Formula; Space group; Functional; Average volume per atom [A^3/atom]; experimental value
CaSb; P6_3/mmc, hexagonal; BEEF-vdW; 33.4; -
AgF2; I4/mcm, tetragonal; vdW-DF-cx; 14.0; AgF2 (Pbca): volume = 13.80 Å³/atom (diffraction)
CoSnO3; R-3, rhombohedral; rigid-ion Morse (force field); 11.5; -
BaSrCdPBi; Cmc2_1, orthorhombic; DFT (r2SCAN); 32.9; -
MgSiPAs; Cc, monoclinic; SevenNet-l3i5 (machine-learned potential); 22.6; -
SbSe2; C2/m, monoclinic; r2SCAN+D3(BJ); 27.3; -
LaRh2Si2; I4/mmm; DFT (r2SCAN); 17.6; -
ScMo2In4; I4/mmm, tetragonal; DFT (LDA); 19.2; -
K4ZnP2; R-3m; PET-MAD-S 1.6 (machine-learned potential); 34.0; volume = 34.53 Å³/atom (diffraction)
Er; P6_3/mmc, hexagonal; DFT (PBEsol); 30.7; volume = 30.50 Å³/atom (43 K, diffraction)
AgCu2Al; Pmmn, orthorhombic; DFT (PBEsol); 13.4; -
ordered SrTa0.5Nb0.5NO2; I4, tetragonal; DFT (PBEsol); 13.0; -